First-principles data

Crystal  Space group  System  Theory  Computed widest gap near the Fermi level [eV]  Computed gap between filled and empty levels [eV]  experiment
monoclinic Sn$_{3}$O$_{4}$  P2$_{1}$/c  point defect Na$_\text{Sn}$ (3-fold site), 1 out of 12  HSE06  1.976  0.000  Sn3O4 (P21/c): band gap = 2.46 eV (powder, nanostructure, UV-vis diffuse reflectance)
chalcopyrite MgGeP$_{2}$  -  point defect Ag$_\text{Mg}$, 10% Ag doping  PBEsol  0.995  0.000  undoped MgGeP2 (sphalerite, F-43m): band gap = 2.0 eV
rhombohedral K$_{4}$ZnAsP  R3m  point defect Ba$_\text{K}$ (next to 3 As, 6 K and 1 P), 1 out of 16  r²SCAN  1.200  0.000  -
ScInAlN3  P3m1  neutral Sc-on-In antisite (site 1 of 2), 36-atom cell  vdW-DF-cx  1.540  1.540  -